Q: What does PBEsol give for LiMg₂Ga₂ in R3̄m, No. 166?
A: The net magnetic moment μ is 0.00 μB/atom.

Task: estimate the r²SCAN result for ScCo₃B₂ in P6/mmm, No. 191.
Answer: mass per unit volume 6.69 g cm⁻³, atomisation energy per atom 5.56 eV/atom and DOS at the Fermi level 0.344 per eV per atom

Q: What does r²SCAN give for YFeNiPt₃ in P6̄m2, No. 187?
A: The E_f is -0.60 eV/atom.

Task: estimate the r²SCAN+D4 result for Li₄SeBr₂ in R3m, No. 160 (remark: without LO-TO splitting).
Answer: ω_max(Γ) 387 cm^-1

Q: What does r²SCAN+U give for Li₂Ni₂CoO₅ in C2/m, No. 12?
A: The mass per unit volume is 5.37 g cm⁻³, the energy relative to competing phases is 34 meV atom⁻¹ and the DOS at the Fermi level is 0.21 per eV per atom.

Q: What does r²SCAN give for Rb₉Tl₇V₈O₂₈ in P3m1, No. 156?
A: The E_f is -2.22 eV/atom.

Q: What does G₀W₀@r²SCAN give for MgCdO2 in R-3m (start: r²SCAN)?
A: The smallest direct quasiparticle gap from G0W0 on top of r2SCAN is 3.94 eV and the direct QP gap minus fundamental QP gap (G_0W_0 from r2SCAN) is 0.55 eV.

Q: What does r²SCAN+rVV10 give for RbIBr2 in P21/m?
A: The ε_s is 8.8.

Task: estimate the r²SCAN, from the optical spectrum result for K₂MgPd₂ in P4/nmm, No. 129 (wavelength: 633, thickness: 10).
Answer: plasma frequency of the Drude term 3.67 eV

Task: estimate the r²SCAN result for SrTmPb in I4/mmm, No. 139 (remark: 4f levels left out).
Answer: calculated energy band gap 0.00 eV

Task: estimate the r²SCAN result for KCu₆Se₅ in P4̄m2, No. 115.
Answer: ρ_ph(300 K) along the best-conducting direction (r2SCAN) 45.47 μΩ-cm, ρ_max/ρ_min over crystal directions in r2SCAN 5.01, phonon-limited electrical resistivity at 77 K from the Ziman formula 12.63 μΩ-cm, temperature coefficient of resistivity (TCR) due to electron-phonon scattering at 300 K, calculated with r2SCAN 0.347 % per K, r2SCAN Drude scattering time τ at 300 K 9.7 fs and unscreened plasma frequency ω_p from the r²SCAN functional 2.85 eV

Q: What does r²SCAN+rVV10 give for KLaCdAs₂ in Cmc2₁, No. 36?
A: The ε_s is 16.6.

Q: What does evGW0 from r²SCAN give for Ca₂Nb₂O₇ in Cc, No. 9?
A: The minimum direct band gap (evGW0) is 4.14 eV.

Q: What does a learned potential, Reuss's bound at 300 K, on a structure that the potential relaxed and DFT didn't give for Tb₂Rh₃In in P3̄m1, No. 164?
A: The bulk modulus in the Reuss approximation at 300 K computed with a machine-learned force field is 126.3 GPa.

Task: estimate the DD-r²SCANH with spin-orbit coupling result for Sr(SCN)2 in C2/m.
Answer: calculated energy band gap 5.81 eV

Q: What does r²SCAN give for ScNi₂Al in Fm3̄m, No. 225?
A: The net magnetic moment μ is 0.00 μB/atom.

Q: What does r²SCAN give for NaH in F4̄3m, No. 216?
A: The high-frequency relative permittivity is 2.57, the frequency of the softest optical mode at the Brillouin-zone center is 627 cm^-1, the maximum zone-center phonon frequency with LO-TO splitting is 931 cm^-1 and the average polar-mode frequency ⟨ω⟩ is 627 cm^-1.

Q: What does r²SCAN+rVV10 give for K₂PbCl₆ in P3̄1m, No. 162?
A: The net magnetic moment μ is 0.00 μB/atom.

Q: What does HSE06 give for TlTaI₂Cl₆ in P1̄, No. 2?
A: The calculated minimum direct band gap is 2.15 eV and the calculated band gap in the presence of spin-orbit coupling is 1.88 eV.

Task: estimate the r²SCAN result for NaBaBN₂ in Aem2, No. 39.
Answer: mass per unit volume 3.82 g cm⁻³ and atomisation energy per atom 4.80 eV/atom

Q: What does r²SCAN give for Li5Ba2Cu4 in R3m?
A: The net magnetic moment μ is 0.08 μB/atom.

Task: estimate the r²SCAN result for Mg₂InGa in Pmma, No. 51 (no spin).
Answer: E_f -0.12 eV/atom

Q: What does r²SCAN+rVV10 give for KCu2Te2 in I4/mmm?
A: The volume is 25.1 Å^3/atom.

Task: estimate the HSE06 result for PbCuScS₃ in Cmcm, No. 63.
Answer: calculated minimum direct band gap 2.36 eV

Task: estimate the HSE06 result for RbAuH₂ in P6₃/mmc, No. 194.
Answer: calculated minimum direct band gap 4.14 eV

Q: What does PBEsol, harmonic give for Rh₃Pb₇ in Im3̄m, No. 229?
A: The lowest Γ-point optical phonon frequency (PBEsol, negative if imaginary) is 13 cm^-1, the highest zone-centre vibrational frequency in PBEsol neglecting LO–TO splitting is 152 cm^-1, the lowest cell-doubling zone-boundary phonon frequency from PBEsol (imaginary frequencies given as negative) is 29 cm^-1, the most negative imaginary-mode wavenumber calculated with the PBEsol functional (0 if none) is 0 cm^-1, the highest phonon frequency calculated with PBEsol is 157 cm^-1 and the mean vibrational frequency calculated with the PBEsol functional is 89 cm^-1.

Task: estimate the r²SCAN+rVV10 result for CsSbS₂ in Cm, No. 8.
Answer: volume 29.2 Å^3/atom
Experiment gives CsSbS2 (P21/c) a volume of 32.64 Å³/atom (diffraction).

Q: What does r²SCAN give for Li6Cu5CoO12 in C2/m?
A: The mass per unit volume is 4.53 g cm⁻³, the energy relative to competing phases is 41 meV atom⁻¹, the atomisation energy per atom is 4.12 eV/atom and the DOS at the Fermi level is 0.30 per eV per atom.

Task: estimate the r²SCAN result for La₂Si₂O₇ in C2/m, No. 12.
Answer: calculated energy band gap 5.09 eV

Q: What does DD-r²SCANH with spin-orbit coupling give for CaTeO₃ in Pnma, No. 62?
A: The E_g^dir − E_g (DD-r2SCANH) is 0.05 eV.

Q: What does r²SCAN give for LiBaAlSb₂ in I4̄m2, No. 119?
A: The E_f is -0.84 eV/atom.

Task: estimate the r²SCAN result for Pb₂MgWO₆ in R3̄, No. 148.
Answer: volume 12.7 Å^3/atom
When Pb2MgWO6 (Pnma) is measured, the volume is 12.88 Å³/atom (diffraction).